With r²SCAN, we obtain for ordered Ga$_{0.5}$Al$_{0.5}$Bi in #115 a cell volume per atom of 32.2 Å³/atom.

With GGA-PBE, we obtain for HfZnP$_2$ in #160 a cell volume per atom of 23.0 Å³/atom.

Calculations on anosovite-type Ta$_3$N$_5$ ((001) in-plane biaxial strain of -0.8%) with PET-OMat-S (machine-learned potential) yield a cell volume per atom of 12.9 Å³/atom. When unstrained Ta3N5 (Cmcm) is measured, the volume is 12.73 Å³/atom (diffraction).

Calculations on ordered Sn$_{0.0625}$Ge$_{0.9375}$ in #156 with GGA-PBEsol yield a cell volume per atom of 23.6 Å³/atom.

With GGA-PBE, we obtain for SnHgSTe in #123 (under an applied pressure of 1.5 GPa) a cell volume per atom of 26.5 Å³/atom.

Calculations on ordered WSe$_{1.5}$Te$_{0.5}$ in #156 ((0001) in-plane biaxial strain of -0.5%) with optB88-vdW yield a cell volume per atom of 22.6 Å³/atom.

With GGA-PBEsol, we obtain for rock salt SrS in #225 a cell volume per atom of 26.6 Å³/atom. Experimentally, it has a volume of 27.26 Å³/atom (diffraction).

Calculations on Mo$_3$NbS$_7$Se in #6 with rev-vdW-DF2 yield a cell volume per atom of 18.4 Å³/atom.

With GFN1-xTB (tight binding), we obtain for GaAlP2 in R3m a cell volume per atom of 21.9 Å³/atom.

With PET-OMat-S (machine-learned potential), we obtain for MgTe in #186 a cell volume per atom of 34.5 Å³/atom.

Calculations on V3Tl2O8 in P4bm with PBE+U yield a cell volume per atom of 18.0 Å³/atom.

Calculations on PtRb$_2$C$_2$ in #164 with r²SCAN yield a cell volume per atom of 26.3 Å³/atom. When it is measured, the volume is 26.08 Å³/atom (diffraction).

Calculations on SrCs$_2$SiO$_4$ in #164 with GGA-PBEsol yield a cell volume per atom of 17.1 Å³/atom.

Calculations on MnTiO3 in R3c (at 4 GPa) with r²SCAN yield a cell volume per atom of 10.5 Å³/atom. As measured, MnTiO3 (R-3) at ambient pressure has a volume of 10.89 Å³/atom (diffraction).

With GGA-PBEsol, we obtain for PbTiNi$_4$O$_8$ in #216 (remark: not the ground state) a cell volume per atom of 10.8 Å³/atom.

Calculations on ordered Hf$_{0.5}$Zr$_{0.5}$O$_2$ in #59 with GGA-PBEsol yield a cell volume per atom of 10.9 Å³/atom.